Computed values

1. C14H8N2 (P21/c): r2SCAN+rVV10 volume per atom 9.3 Å3/atom [experiment: volume 10.44 Å³/atom (296 K, diffraction)]
2. Y5NiSe4 (I4/m): r2SCAN volume per atom 23.9 Å3/atom